{"formula": "Mg3ZnO4", "sg": "C2/m", "case": "+1.5% biaxial strain in the (001) plane", "xc": "DFT (PBE)", "calculated E_gap [eV]": 2.9}
{"formula": "LaNi2Zn", "sg": "P63/mmc", "case": "-1.2% biaxial strain in the (0001) plane", "xc": "DFT (PBEsol)", "DOS within ~0.4 eV of E_F [states/eV per atom]": 0.617, "strain energy E_s [meV per atom]": 2.814, "direction-averaged in-plane stress σ_ip (positive for tension) [GPa]": -2.296}
{"formula": "HoAgS2", "sg": "No. 141", "case": "in the unit cell of HoAgSe2", "xc": "r2SCAN meta-GGA", "remark": "doubtful: so small a gap may close between the k-points", "calculated E_gap [eV]": 0.1}
{"formula": "thallium tellurite", "sg": "No. 12", "xc": "HSE06@PBE", "calculated minimum direct band gap [eV]": 3.164}
{"formula": "ordered WSe1.5Te0.5", "sg": "No. 156", "xc": "DFT-LDA", "calculated E_gap [eV]": 0.8}
{"formula": "NbMn2", "sg": "No. 194", "xc": "DFT (PBE)", "remark": "doubtful: it includes the strain energy of another functional's geometry", "E_f [eV per atom]": -0.2, "experiment": "formation enthalpy = -45.2 kJ/mol (at 298 K, by drop calorimetry)"}
{"formula": "Hf2VPtSi4", "sg": "No. 6", "case": "+2% strain along [100], no Poisson relaxation", "xc": "PET-MAD-S 1.6 (machine-learned potential)", "strain energy E_s [meV per atom]": 4.752, "longitudinal stress in uniaxial tension (+) or compression (−) [GPa]": 4.662}
{"formula": "potassium lutetium tetrafluoride", "sg": "No. 166", "xc": "PET-MAD-S 1.6 (machine-learned potential)", "compression modulus [GPa]": 59}
{"formula": "SnSi5", "sg": "No. 156", "case": "+1.2% (0001) biaxial strain", "xc": "DFT-LDA", "remark": "without LO-TO splitting", "highest phonon wavenumber at q = 0 (without LO–TO splitting) [cm-1]": 492}
{"formula": "MoWO6", "sg": "P4mm", "case": "+2.4% biaxial strain in the (110) plane, other dimensions held", "xc": "DFT (PBEsol)", "remark": "doubtful: the cells may differ in a second way, such as a distortion that only some of them made, so their differences needn't come from the stated change", "average nearest-neighbor distance [angstrom]": 1.816, "first-shell Mo bond distance (max.) [angstrom]": 1.961}
{"formula": "lead zirconate", "sg": "No. 38", "xc": "DFT (PBE)", "atomic volume [Å³/atom]": 15, "experiment": "volume = 14.36 Å³/atom (diffraction)"}
{"formula": "titanium dioxide", "sg": "No. 137", "xc": "DFT (PBEsol)", "electron band mass [m₀]": 0.70, "experiment": "TiO2 (anatase, I41/amd): electron mass = 1 m_e (single crystal)"}
{"formula": "boron nitride", "sg": "No. 42", "case": "at 4 GPa", "xc": "HSE06 hybrid DFT", "calculated minimum direct band gap [eV]": 5.900, "experiment": "BN (hexagonal (layered), P63/mmc): smallest direct gap = 6.42 eV (film, 300 K, photocurrent excitation spectroscopy)"}
{"formula": "Ca2PbO4", "sg": "Pbam", "xc": "SCAN", "directional harmonic mean hole mass ⟨1/m_h*⟩⁻¹ [m₀]": 1.808}
{"formula": "γ-tin nitride", "xc": "PET-OMAD-S+D3(BJ) (machine-learned potential)", "atomic volume [Å³/atom]": 13}
{"formula": "Ti3Cu", "sg": "No. 223", "xc": "WC", "compression modulus [GPa]": 133}
{"formula": "MoReTe4", "sg": "No. 187", "xc": "DFT (PBE)", "DOS within ~0.2 eV of E_F [states/eV per atom]": 0.554, "degree of spin polarisation around E_F [%]": 28.07}
{"formula": "silicon nitride", "sg": "No. 227", "case": "in the unit cell of Ge3N4", "xc": "LAK", "calculated minimum direct band gap [eV]": 3.543, "experiment": "unstrained Si3N4 (cubic spinel, Fd-3m): band gap = 4.8 eV (powder, soft X-ray absorption and emission spectroscopy)"}
{"formula": "ordered Hf0.25Ti0.75O2", "sg": "No. 8", "case": "-3.6% (001) biaxial strain", "xc": "GFN1-xTB (tight binding)", "calculated minimum direct band gap [eV]": 2.094}
{"formula": "Sn2GeSi", "sg": "Pm", "case": "-3% uniaxial strain along [001], other dimensions held", "xc": "r2SCAN meta-GGA", "strain energy E_s [meV per atom]": 10.32, "longitudinal stress in uniaxial tension (+) or compression (−) [GPa]": -3.990}
{"formula": "NiCuAl2", "sg": "P-6m2", "xc": "DFT (PBE)", "wavenumber of the lowest-lying optical phonon at the Brillouin zone centre (negative if imaginary) [cm-1]": 110.5}
{"formula": "NaBiZr2O6", "sg": "No. 38", "xc": "PBE0", "calculated E_gap [eV]": 5.4}
{"formula": "Cd3ZnS3Se", "sg": "No. 6", "xc": "GLLB-SC", "electron band mass [m₀]": 0.15}
{"formula": "ScInN2", "sg": "C2/m", "xc": "PET-OMat-S (machine-learned potential)", "atomic volume [Å³/atom]": 12}